Computed values

We ran LDA+U on KLiMnO2 (C2/m) (spins alternating (010) planes) and found that its largest local spin magnetic moment μ_spin is 4.438 Bohr magnetons. When Nb3HfC2P2 (P3m1) (lattice fixed to that of TiNb3C2P2) is calculated with HSE, the density of states within about 0.2 eV of the Fermi energy is 0.203 states/eV per atom. We ran r²SCAN on Cd6TeSe5 (P1) and found that its E_form is -0.6 eV per atom. We ran optB88-vdW on TaMoS2Se2 (P-6m2) and found that its density of states within about 0.2 eV of the Fermi energy is 0.467 states/eV per atom. We ran DD-RSH-CAM on CdCaPH (P6_3mc) (-2% (0001) biaxial strain) and found that its theoretical electronic band gap is 1.9 eV. We ran MACE-MPA-0 (machine-learned potential) on IrPtCu3Al5 (P4mm) and found that its E_form is -0.5 eV per atom. When La2MnFe3As4 (P-4m2) is calculated with PBEsol+DMFT (remark: not the ground state), the largest long-lived d-shell local moment in the paramagnetic state is 3.613 Bohr magnetons and the maximum equal-time d-shell moment is 3.749 Bohr magnetons. We ran mBEEF on paraelectric LiNbO3 (R-3c) and found that its atomic volume is 10 Å3/atom. In experiments on LiNbO3 (R-3c), the volume is 10.29 Å³/atom (diffraction). We ran optB88-vdW on MgGaInO4 (R3m) (-0.8% (0001) biaxial strain) and found that its average electron effective mass is 0.23 m₀. We ran LDA on RuAg7 (I4/mmm) and found that its density of states within about 0.4 eV of the Fermi energy is 0.738 states/eV per atom and its largest local spin magnetic moment μ_spin is 0.610 Bohr magnetons. We ran HSE on BiSnCu (I4mm) (remark: doubtful: it includes the strain energy of another functional's geometry) and found that its E_form is 0.1 eV per atom. We ran GGA-PBEsol on Cr4Al3 (I4/mmm) (-0.8% biaxial strain in the (001) plane) and found that its theoretical electronic band gap is 0.0 eV. We ran r2SCAN+D3(BJ) on CO2 (P42/mnm) (remark: doubtful: two programs disagree under rVV10) and found that its atomic volume is 14 Å3/atom. Measurements on CO2 (Pa-3) find a volume of 14.82 Å³/atom (150 K, diffraction). We ran mBEEF on CoAuS2 (R-3m) and found that its hole effective mass mh* harmonically averaged over directions is 0.645 m₀. When Nb2Pt (P4/nmm) is calculated with r2SCAN+rVV10, the density of states within about 0.2 eV of the Fermi energy is 0.776 states/eV per atom. We ran HSE on TlCs2Cl3 (Immm) (lattice fixed to that of Cs2TlBr3) and found that its theoretical electronic band gap is 5.1 eV. We ran OFR2 on ZrNCl (P4/nmm) and found that its theoretical electronic band gap is 2.3 eV. Measurements on ZrNCl (R-3m) find a band gap of 3.0 eV. When Co2Ge (Pnma) (FM state) is calculated with GGA-PBEsol, the E_form is -0.2 eV per atom. We ran r²SCAN on MoOBr2 (C2/m) and found that its density of states within about 0.2 eV of the Fermi energy is 0.385 states/eV per atom. When CuMn4Hf5 (P4/mmm) is calculated with GGA-PBEsol, the atomic volume is 15 Å3/atom. When AuBa2O2F (R-3m) is calculated with GGA-PBEsol, the εs is 14. We ran HSE on MgCdSe2 (Amm2) and found that its theoretical lowest direct bandgap is 2.350 eV and its median optical excitation energy is 6.713 eV. When TaZrHfO6 (Cmmm) is calculated with r²SCAN, the E_form is -3.4 eV per atom. When Zr3W2N5 (P-6m2) (lattice fixed to that of W2Mo3N5) is calculated with SCAN, the density of states within about 0.2 eV of the Fermi energy is 0.209 states/eV per atom. When AlB2 (P6/mmm) (+1% uniaxial strain along [1-100]) is calculated with r2SCAN+D3(BJ)-ATM, the density of states within about 0.2 eV of the Fermi energy is 0.115 states/eV per atom, the ΔE vs. the undeformed cell is 1.591 meV/atom and the longitudinal stress in uniaxial tension (+) or compression (−) is 5.968 GPa. When PdRhAs (P4/nmm) (ε_[100] = -0.8%, uniaxial) is calculated with vdW-DF-cx, the density of states within about 0.2 eV of the Fermi energy is 0.147 states/eV per atom. When AuMgCa2N (P4/mmm) is calculated with HSE (remark: without LO-TO splitting), the top zone-centre optical mode is 514 cm⁻¹. We ran r2SCAN+D3(BJ) on C8H12N4 (P-1) (ε_[001] = +1.2%, uniaxial) (remark: doubtful) and found that its hole effective mass mh* harmonically averaged over directions is 7.906 m₀. We ran GGA-PBEsol on Sn2TiWSe8 (C2/m) (-1% (001) biaxial strain) (remark: doubtful: the average over energy may be far from the value at the Fermi level itself, and can even change the other way) and found that its density of states within about 0.4 eV of the Fermi energy is 0.466 states/eV per atom. We ran GGA-PBEsol on Al3Ni3Co2 (Amm2) and found that its longest Ni–X distance (X = first-shell neighbor) is 2.945 Å. When alpha-PbO (P4/nmm) (ε_[110] = +2%, uniaxial) is calculated with rVV10, the atomic volume is 21 Å3/atom. Experiment gives unstrained PbO (P4/nmm) a volume of 19.64 Å³/atom (2 K, diffraction). We ran PBEsol+D3(BJ) on SiC2N4 (Pn-3m) (+1% (001) biaxial strain) and found that its theoretical electronic band gap is 4.2 eV.